Crystal & Symmetry & Case & Method & Remark & Result & experiment \\
\hline
CdI2-type SiS2 & P-3m1 & Se substituting for Si, 1 in 9 & HSE06+D3(BJ) & - & theoretical widest band gap in the vicinity of the Fermi level 2.062 eV; theoretical highest occupied to lowest unoccupied eigenvalue gap 2.062 eV & - \\
BiSb5Se6Te3 & P1 & neutral Sb vacancy (site 1 of 5), 30-atom cell & HSE06+D3(BJ) & - & theoretical widest band gap in the vicinity of the Fermi level 0.752 eV; theoretical highest occupied to lowest unoccupied eigenvalue gap 0.000 eV & - \\
AgCdAlTe₃ & Cm & Ga substituting for Cd, 1 in 6 & HSE06 & - & theoretical widest band gap in the vicinity of the Fermi level 0.670 eV; theoretical highest occupied to lowest unoccupied eigenvalue gap 0.000 eV & - \\
NiTaO₄ & I4₁md & neutral Ta vacancy, 36-atom cell & HISS & doubtful & theoretical widest band gap in the vicinity of the Fermi level 1.025 eV; theoretical highest occupied to lowest unoccupied eigenvalue gap 1.025 eV; total spin moment per cell 5 μB; highest spin magnetic moment among all atomic sites 1.214 μB & - \\
InAl₅Sb₆ & Pm & neutral In vacancy, 48-atom cell & DD-r²SCANH & - & theoretical widest band gap in the vicinity of the Fermi level 1.008 eV; total spin moment per cell 1 μB; highest spin magnetic moment among all atomic sites 0.288 μB & - \\
Ga₂AlPSb₂ & I-4m2 & Se substituting for Sb, 1 in 10 & HSE06 & - & theoretical widest band gap in the vicinity of the Fermi level 1.147 eV; theoretical highest occupied to lowest unoccupied eigenvalue gap 0.000 eV & - \\
gamma-Si₃N₄ & Fd-3m & Rh substituting for Si (4-fold site), 16.7% Rh & HSE06 & - & theoretical widest band gap in the vicinity of the Fermi level 1.972 eV; theoretical highest occupied to lowest unoccupied eigenvalue gap 0.000 eV; total spin moment per cell 1 μB; highest spin magnetic moment among all atomic sites 0.599 μB & undoped Si3N4 (Fd-3m): band gap 4.85 eV (powder, soft X-ray emission and absorption) \\
tetragonal SrHfO₃ & I4/mcm & Ir substituting for Sr, 1 in 6 & HSE06 & - & theoretical widest band gap in the vicinity of the Fermi level 0.670 eV; theoretical highest occupied to lowest unoccupied eigenvalue gap 0.000 eV; total spin moment per cell 3 μB; highest spin magnetic moment among all atomic sites 2.390 μB & undoped SrHfO3 (cubic perovskite, Pm-3m): band gap 6.1 eV \\